| formula | symmetry | system | theory | remark | result | measured |
|---|---|---|---|---|---|---|
| Cd2SnGeO6 | R3 | +1.6% biaxial strain in the (0001) plane | DFT-LDA | - | CBM effective mass 0.13 m_0 | - |
| K2CaC2O6 | R-3m | +4.5% uniaxial strain along [1-100], other dimensions held | GLLB-SC | - | CBM effective mass 1.57 m_0 | - |
| Eu3Ge2Si3 | P-62c | - | PBE+U | - | formation enthalpy -0.42 eV atom⁻¹ | - |
| Ni2Cu3 | C2/m | -1% uniaxial strain along [100] | r²SCAN | - | mean atomic volume 10.9 Å³ per atom | - |
| Ta | Im-3m | - | WC | - | stiffness matrix element C44 78.68 GPa; Poisson's ratio (Hill) 0.349; polycrystalline longitudinal sound velocity 4.226 km/s; isotropic aggregate VS 2.037 km/s; Debye temperature ΘD from the average sound velocity 261.5 K | C44 81.8 GPa (single crystal, 298 K, adiabatic), Poisson's ratio 0.342 (bcc, 298 K), longitudinal speed of sound 4.15 km/s (ultrasonic), transverse speed of sound 2040 m/s (polycrystal), Debye temperature 240 K (compiled low-temperature limit) |
| CrSe2 | - | 2D sheet | HSE | not the ground state; doubtful: this k-mesh is coarse for a metal | WF 6.49 eV | - |
| IrO2 | P42/mnm | +2% uniaxial strain along [001] | MACE-MPA-0 (machine-learned potential) | - | energy relative to the unstrained structure 4.712 meV atom⁻¹; uniaxial stress (tension positive) 6.859 GPa | - |
| wurtzite AlN | P63mc | - | GGA-PBE | - | lowest optical-branch frequency at the BZ center (negative for an imaginary mode) 237.0 cm-1; mean high-frequency relative permittivity 4.541 | electronic permittivity 4.6 |
| TlI | Fm-3m | - | r2SCAN+rVV10 | - | Hill-averaged shear modulus GH 6.67 GPa; polycrystalline Young's modulus (Hill) 17.84 GPa; E − E(Cmcm) 17.10 meV atom⁻¹; Poisson's ratio (Hill) 0.337 | - |
| MgCu2CoO4 | Pm | - | GGA-PBEsol | - | formation enthalpy -1.04 eV atom⁻¹ | - |
| PbSi2N4 | Pm | - | PBE0@PBE | - | computed direct band gap 2.643 eV | - |
| CaZnGeSb2 | P-6m2 | - | SevenNet-l3i5 (machine-learned potential) | doubtful: it includes the strain energy of another functional's geometry | formation enthalpy -0.26 eV atom⁻¹ | - |
| Tl2TaNbO6 | P4/mmm | - | GGA-PBEsol | without LO-TO splitting | ω_max(Γ) 722 cm-1 | - |
| As3In2GaSe6Te3 | - | 2D sheet | GGA-PBE | doubtful | EA 4.05 eV | - |
| SrPSe3 | P21/c | -0.75% biaxial strain in the (001) plane | HSE06@PBE | - | computed direct band gap 3.076 eV | - |
| IrPt4Al7 | P2/m | at 8 GPa | GGA-PBE | - | maximum distance from Pt to its first-shell neighbors 2.957 Å; ΔV/V -5.293 % | - |